Computed values

With DFT (r2SCAN), we obtain for SnGeSb2Te5 [Cm] (+2% uniaxial strain along [001]) a longest center-to-vertex distance in the Te coordination polyhedron of 3.495 angstrom and a mean lateral strain ε_lat of -0.159 %.
With DFT (r2SCAN), we obtain for PbSi9 [I-4] a directionally averaged hole effective mass (harmonic mean) of 0.209 m_e.
With DFT (r2SCAN), we obtain for trigonal ordered Ga0.375Al0.625As [P3m1, #156] (+2.4% isotropic strain within the (11-20) plane) a theoretical smallest direct gap of 1.071 eV.
Calculations on W2Ag [Fmmm] with PET-OMAD-S (machine-learned potential) yield a V/N of 16 A^3/atom.
With DFT (PBE), we obtain for beta-Co a magnetization M of 1.6 μB per atom. Measurements on it find a saturation moment per atom of 1.7 μB (fcc, bulk phase value).
With PET-MAD-S 1.6 (machine-learned potential), we obtain for NaCl-type SnTe (uniaxial strain ∥ [110]: +1.6%) a V/N of 33 A^3/atom. Measurements on unstrained SnTe (Fm-3m) find a volume of 31.11 Å³/atom (diffraction).
With vdW-DF2, we obtain for rutile (TiO2) (-1.5% isotropic strain within the (110) plane) a V/N of 11 A^3/atom. When unstrained TiO2 (P42/mnm) is measured, the volume is 10.38 Å³/atom (diffraction).
Calculations on hexagonal PbSnSb2 [P-6m2, #187] with DFT (PBE) yield a theoretical band-gap energy of 0.0 eV.
Calculations on trigonal Al6PAs3Sb2 [P3m1, #156] with optB88-vdW yield an electron effective mass m* of 0.14 m_e.
Calculations on orthorhombic Sm2CoNi2Ga9 [Cmcm, #63] with DFT (PBE) yield a lattice parameter a of 12.91 angstrom, a cell parameter along the b axis of 7.492 angstrom and a length of lattice vector c of 9.484 angstrom.
With DFT (PBEsol), we obtain for Cu3Au-type ScIr3 a mean nearest-neighbour distance of 2.755 angstrom, a lattice parameter a of 3.895 angstrom and an average distance from the Ir site to its 12 nearest neighbors of 2.755 angstrom.
Calculations on monoclinic Sc3Y2Al3N8 [Cm, #8] with MACE-MPA-0 (machine-learned potential) yield a V/N of 12 A^3/atom.
Calculations on ZnSnBi2 [R3m] with DFT (r2SCAN) yield a DOS within ~0.2 eV of EF of 0.145 states/eV per atom.
With DFT (PBE), we obtain for orthorhombic Ca3PbF8 [Cmmm, #65] (-3% isotropic strain within the (001) plane) a V/N of 15 A^3/atom.
Calculations on a sheet of In2S3 with DFT (PBE) yield a theoretical smallest direct gap of 1.254 eV.
With DFT (PBEsol), we obtain for orthorhombic RuTiS4 [Cmmm, #65] (at 5 gigapascals) a DOS within ~0.2 eV of EF of 0.611 states/eV per atom.
With PET-OMat-S (machine-learned potential), we obtain for tetragonal PdNiAl4 [P4/mmm, #123] an E_form of -0.5 eV/atom.
Calculations on trigonal Pt3TeSe5 [P31m, #157] with r2SCAN+rVV10 (remark: doubtful: it includes the strain energy of another functional's geometry) yield an E_form of -0.4 eV/atom.
Calculations on TiSe [P63/mmc] (+1.2% biaxial strain in the (0001) plane) with DFT (PBEsol) (remark: without LO-TO splitting) yield an ω_max(Γ) of 265 cm-1.
Calculations on monoclinic MgZn2O3 [C2/m, #12] (50% unlike-species pairs, C2/m ordering) with DFT (PBEsol) yield a theoretical band-gap energy of 1.6 eV. Measurements on MgZn2O3 (alloy, P63mc) find a band gap of 3.99 eV (film, optical transmission).
With DFT-LDA, we obtain for Zr2AlC MAX phase (-1% isotropic strain within the (0001) plane) a DOS within ~0.2 eV of EF of 0.347 states/eV per atom.
Calculations on trigonal Ni2In3 [P-3m1, #164] (+1% isotropic strain within the (11-20) plane) with WC yield a theoretical band-gap energy of 0.0 eV.
Calculations on tetragonal HfZr2TiS8 [P-4m2, #115] with DFT (r2SCAN) yield an E_form of -1.5 eV/atom.
Calculations on antiperovskite Fe3NiN (at 3 gigapascals) with DFT (PBEsol) yield a magnetization M of 1.3 μB per atom. In experiments on Fe3NiN (Pm-3m) at ambient pressure, the saturation moment per atom is 1.43 μB (powder).